Simulation summary

- Mg9N2Te6 [P1]: the learned potential PET-MAD, at its own relaxed structure and not DFT's equilibrium volume predicted by a machine-learned interatomic potential 29.27 A^3/atom, MLIP formation energy (MLIP-relaxed structures) -0.867 eV atom⁻¹, machine-learned force field energy above the hull of competing phases at MLFF-optimised geometries 170 meV atom⁻¹
- Cr8LaSi8Th3 [P4/mmm], (001) surface plane: DFT (r2SCAN) electron work function 2.5 eV
- Be4LiN3 [P3m1]: hybrid DFT (HSE06) calculated bandgap 3.6 eV
- AlB2-type zirconium diboride: DFT (r2SCAN) theoretical density 6.07 g/cc, formation energy ΔEcp relative to the most competing phases -279 meV atom⁻¹, cohesive energy per atom 7.09 eV atom⁻¹, D(EF) 0.09 per eV per atom [lab value: density 6.17 g/cm³ (AlB2 type), cohesive energy 484.15 kcal/mol (derived from formation enthalpy at 298 K)]
- Sb4Sr3Y2 [P-3m1]: DFT (r2SCAN) net magnetization 0.1 μ_B/atom
- BiO6Pb2 [P-3]: DFT (r2SCAN) theoretical density 8.93 g/cc, formation energy ΔEcp relative to the most competing phases 84 meV atom⁻¹, cohesive energy per atom 3.70 eV atom⁻¹, D(EF) 0.03 per eV per atom
- CrSi2Ti [Pbam]: DFT (r2SCAN) atomic volume 13 A^3/atom
- Sr2Sc2O5 [Ima2]: DFT (r2SCAN) calculated bandgap 3.7 eV
- GeLaP2 [P2_1]: r2SCAN+rVV10 atomic volume 22 A^3/atom
- Fe4O12PbV2 [R3m]: r2SCAN+U shear modulus 45 GPa, elastic modulus 122 GPa
- Na4SiTe4 [P-43m]: SCAN theoretical density 3.83 g/cc
- BaN2 (barium pernitride) [C2/c]: DFT (r2SCAN) net magnetization 0.0 μ_B/atom
- MgNb2Si [P4bm]: DFT (r2SCAN) formation energy -0.3 eV atom⁻¹
- ordered Mg0.5Cd0.5Te [P-42_1m]: r2SCAN+rVV10 net magnetization 0.0 μ_B/atom
- Rh2Si2Se [Pnma]: r2SCAN+rVV10 theoretical density 7.22 g/cc, formation energy ΔEcp relative to the most competing phases 165 meV atom⁻¹, cohesive energy per atom 5.38 eV atom⁻¹, D(EF) 0.41 per eV per atom
- Cu5GaO4 [P21/c]: DFT (r2SCAN) atomic volume 12 A^3/atom
- CoCs2NiO4 [P-1]: r2SCAN+U shear modulus 21 GPa, elastic modulus 57 GPa
- La6NV [Cmcm]: DFT (r2SCAN) theoretical density 5.90 g/cc, cohesive energy per atom 4.48 eV atom⁻¹, D(EF) 0.83 per eV per atom
- Au2O6RuSc [Cmmm]: DFT (r2SCAN) theoretical density 6.86 g/cc, formation energy ΔEcp relative to the most competing phases 166 meV atom⁻¹, cohesive energy per atom 4.65 eV atom⁻¹, D(EF) 0.34 per eV per atom
- FeV [I4/mcm]: DFT-PBEsol shear modulus 52 GPa, elastic modulus 145 GPa [lab value: FeV (Pm-3m): shear modulus 65.6 GPa (ultrasonic pulse-echo)]
- NiB2O4 (nickel metaborate) [C2/c]: r2SCAN+DMFT at 600 K, paramagnetic largest instantaneous local magnetic moment along one axis from DMFT 1.92 Bohr magnetons, largest dynamically screened local magnetic moment along a single axis in the paramagnetic phase (DMFT) 1.89 Bohr magnetons, PM-phase electronic gap within DMFT 6.0 eV
- MgO [Fm-3m]: diffusion Monte Carlo on cohesion (with LDA's fixed nodes, against r2SCAN) ΔE_coh (DMC − DFT) -0.12 eV atom⁻¹
- Al2BN3 [Pm]: DFT (r2SCAN) net magnetization 0.0 μ_B/atom
- AgCeCl6 [P2_1/c]: r2SCAN+U net magnetization 0.0 μ_B/atom
- Cl2Mn2Te [P6_3/mmc]: r2SCAN+rVV10 net magnetization 0.0 μ_B/atom
- As3Cr2La [P6_3/mmc]: r2SCAN+rVV10 formation energy -0.8 eV atom⁻¹
- Sb4Sc3Sr3 [Cm]: DFT (r2SCAN) atomic volume 32 A^3/atom
- MoO6Zn3 [P31m]: DFT (r2SCAN) net magnetization 0.0 μ_B/atom
- Ag2CuHf [P4/nmm]: DFT (r2SCAN) theoretical density 11.11 g/cc, cohesive energy per atom 4.02 eV atom⁻¹, D(EF) 0.324 per eV per atom
- AsLiMn [P4/nmm], (001) surface plane: r2SCAN+rVV10 E_vac − E_VBM 3.4 eV
- NiPdSi [P4/nmm]: DFT (r2SCAN) formation energy -0.6 eV atom⁻¹
- Pb3O2 [R-3m]: r2SCAN+rVV10 theoretical density 8.95 g/cc, formation energy ΔEcp relative to the most competing phases 281 meV atom⁻¹, cohesive energy per atom 3.74 eV atom⁻¹, D(EF) 0.34 per eV per atom